First-principles data

In the lab, YTaN2O (alloy, Pnma) shows a band gap of 2.1 eV (diffuse reflectance). At the DFT-PBEsol level, YTaN2O (Pnma) shows a calculated minimum direct energy gap of 1.107 eV.

According to HSE03, Fe2Se3 (R-3c) (remark: doubtful) has a calculated Eg of 0.20 eV.

According to PET-OMat-S (machine-learned potential), a PtCuAl₄(100) slab (C2/m) (6.7 Å slab) has a γ_surf of 1.15 J m⁻².

According to DFT (r2SCAN), Mn₂IrN (P6̄m2) (remark: doubtful: a missing or small moment may come from starting with too little spin, or none) has a density of electronic states g(E) within roughly 0.2 eV on either side of the Fermi level of 0.970 states/eV per atom.

At the r2SCAN+rVV10+SOC level, a Ti₃MoAl₂(101̄0) slab (P3̄m1) (15.4 Å slab) shows a density of electronic states g(E) within roughly 0.2 eV on either side of the Fermi level of 0.586 states/eV per atom.

At the SOGGA level, an Ag_Mg center (site 5 of 7) in Mg₁₄ZrAl (Amm2) (1 in every 28 substituted) shows a ΔE_sub of -0.33 eV.

Experiment gives Ni (Fm-3m) an ordered moment of 0.6 μB (fcc, for Ni, 0 K, neutron diffraction). At the WC level, Ni (Fm-3m) shows a density of electronic states g(E) within roughly 0.4 eV on either side of the Fermi level of 1.522 states/eV per atom, a near-EF spin polarization of -64.90 % and a maximum spin magnetic moment on a single atom of 0.647 μB.

At the DFT-PBEsol level, TiW₂NbO₈ (Cmm2) (remark: without LO-TO splitting) shows a highest-frequency Γ mode without LO–TO splitting of 762 1/cm.

At the r2SCAN+rVV10+SOC level, the (10-11) surface of CaSnO3 (R-3) (4.5 Å film) shows an electron affinity (EA) of 1.78 eV.

At the r2SCAN+SOC level, a neutral Pt vacancy (site 2 of 4) in SrPt4ZnSb (P-1) (42-atom cell, from the pure elements) (remark: doubtful: it includes the strain energy of another functional's geometry) shows a formation energy E_f of 1.98 eV.

At the DFT-PBEsol level, a PbSnSTe(010) slab (P2₁/m) (4.3 Å slab) shows a γ_surf of 0.23 J m⁻².

According to DFT (r2SCAN), AgAu₃Sn (C2/c) has a density of electronic states g(E) within roughly 0.2 eV on either side of the Fermi level of 0.259 states/eV per atom.

According to DFT (r2SCAN), AuCu₃ (P6₃/mmc) has a density of electronic states g(E) within roughly 0.4 eV on either side of the Fermi level of 0.313 states/eV per atom.

Measurements on GaN (P63mc) find an ionisation energy of 7.5 eV (p-type; sum of electron affinity and band gap). At the HSE12 level, a rock salt gallium mononitride(110) slab (7.5 Å slab) shows an IP of 5.21 eV.

At the DFT (r2SCAN) level, a Fe₄Pt(110) slab (I4/m) (4.6 Å slab) shows a γ_surf of 2.66 J m⁻².

According to DFT (r2SCAN), a SnHg₃S₄(100) slab (I4̄2m) (15.0 Å slab) has an electron affinity (EA) of 4.33 eV.

According to DFT-PBEsol, a Rh₂Zn(001) slab (I4/mmm) (16.4 Å slab) has a density of electronic states g(E) within roughly 0.2 eV on either side of the Fermi level of 1.559 states/eV per atom.

At the DFT (r2SCAN) level, Y₄Pd₃Cu (Pmm2) shows a lattice constant a of 3.759 Å, a b of 4.523 Å and a length of lattice vector c of 10.43 Å.

At the MVS level, a Bi_Zr center (4-fold site) in Zr₃TiO₈ (Fmm2) (1 in every 6 substituted) shows a net spin magnetization integrated over the cell of 0.999 μB and a maximum spin magnetic moment on a single atom of 0.245 μB.

According to hybrid DFT (HSE06), a CaBi₂O₄(001) slab (C2/m) (12.2 Å slab) has a calculated minimum direct energy gap of 3.395 eV.

According to MACE-MPA-0 (machine-learned potential), Si3Ge4 (C2/m) has an enthalpy of formation of 0.02 eV atom⁻¹.

At the DFT-PBEsol level, a Ca₂ZnN₂(100) slab (I4/mmm) (7.1 Å slab) shows a γ_surf of 1.29 J m⁻².

At the DFT (r2SCAN) level, Zn substituting for Mg in MgLaNi2P2 (P-3m1) (1 in 4) shows a ΔE_sub of 0.78 eV.

According to DFT-PBEsol, a CoGa₂Al₆(001) slab (Immm) (18.7 Å slab) has a density of electronic states g(E) within roughly 0.2 eV on either side of the Fermi level of 0.373 states/eV per atom.

According to hybrid DFT (HSE06), the (110) surface of Ta4Ru3Al (P4/mmm) (10.6 Å film) has a calculated Eg of 0.00 eV.

At the DFT (r2SCAN) level, a Ga_Pt center in ZrPt₂Ag (I4/mmm) (1 in every 16 substituted) shows a density of electronic states g(E) within roughly 0.4 eV on either side of the Fermi level of 0.361 states/eV per atom.

According to hybrid DFT (HSE06), CoMgIn₃ (Pm3̄m) has a calculated Eg of 0.00 eV.

At the DFT (r2SCAN) level, a neutral Sc-on-Ga antisite (site 2 of 2) in Sc4PdGa3 (P4/mmm) (32-atom cell, from the pure elements) shows a formation energy E_f of 1.74 eV.

At the AM05 level, La₂Zr₂GeO₉ (C2/m) (remark: doubtful: it includes the strain energy of another functional's geometry) shows an enthalpy of formation of -3.15 eV atom⁻¹.

According to DFT-PBEsol, the (100) face of NbAsO₅ (niobyl arsenate) (P4/n) (13.2 Å slab) has a γ_surf of 1.02 J m⁻².

According to PBEsol+DMFT, a Heusler MnFe₂Ge(110) slab (6.0 Å slab) has a highest long-lived on-site d-electron moment in the paramagnetic (PM) phase of 3.158 μB and a largest equal-time local magnetic moment of any d shell of 3.403 μB.

According to DFT (r2SCAN), a v_Sn× center in Zr₅BSn₃ (P6₃/mcm) (cell size N_atoms = 36) has a mean outward displacement of first-shell atoms from the defect site of -0.026 Å and a max. displacement of host atoms of 0.120 Å.